Crystal; Symmetry; System; Theory; Remark; Result; experiment
δ-MoN; P6₃mc; -; PBE+D2; -; density of electronic states g(E) within roughly 0.4 eV on either side of the Fermi level 0.402 states/eV per atom; -
C3 Mo1 N3 Nb5; P3m1; +1.5% biaxial strain in the (0001) plane; DFT-PBE; -; "density of electronic states g(E) within roughly 0.4 eV on either side of the Fermi level 0.471 states/eV per atom; E(ε) − E(0) 9.231 meV per atom; average of the two in-plane principal stresses (tension taken as positive) 8.964 GPa"; -
orthorhombic LaVO₃; -; +0.5% biaxial strain in the (001) plane; DFT-PBE; -; "density of electronic states g(E) within roughly 0.4 eV on either side of the Fermi level 0.494 states/eV per atom; spin polarization near the Fermi level 97.15 %; largest atomic spin magnetic moment 1.762 μ_B; E(ε) − E(0) 0.342 meV per atom; average of the two in-plane principal stresses (tension taken as positive) 1.148 GPa"; unstrained LaVO3 (distorted perovskite, Pnma): ordered moment 1.3 μB (for V, neutron scattering)
Mn1 S8 Ta4; P6₃/mmc; +1.2% biaxial strain in the (0001) plane; DFT-PBE; doubtful; "density of electronic states g(E) within roughly 0.4 eV on either side of the Fermi level 0.358 states/eV per atom; spin polarization near the Fermi level 22.62 %"; -
cattierite (CoS₂); -; -; DFT-PBE; -; "density of electronic states g(E) within roughly 0.4 eV on either side of the Fermi level 0.521 states/eV per atom; spin polarization near the Fermi level 34.62 %; largest atomic spin magnetic moment 0.786 μ_B"; ordered moment 0.85 μB (for Co, neutron diffraction)
RhIr3O8; Cmmm; +2.25% shear strain between [001] and [010]; DFT-PBE; -; "density of electronic states g(E) within roughly 0.4 eV on either side of the Fermi level 0.492 states/eV per atom; E(ε) − E(0) 1.800 meV per atom; shearing stress 2.361 GPa"; -
Au1 Cu1 Sn2; P3m1; -; LAK; -; density of electronic states g(E) within roughly 0.4 eV on either side of the Fermi level 0.334 states/eV per atom; -
TaNbW2As8; Cm; -3% biaxial strain in the (100) plane; DFT-PBEsol; -; "density of electronic states g(E) within roughly 0.4 eV on either side of the Fermi level 0.310 states/eV per atom; E(ε) − E(0) 32.06 meV per atom; average of the two in-plane principal stresses (tension taken as positive) -10.29 GPa"; -